hexagonal mercury sulfide in P63mc, started as P63mc (form 1) | DFT-PBEsol | bulk modulus 60 GPa; vs expt.: HgS (P3221): bulk modulus 19.4 GPa (powder, high-pressure X-ray diffraction to 20 GPa)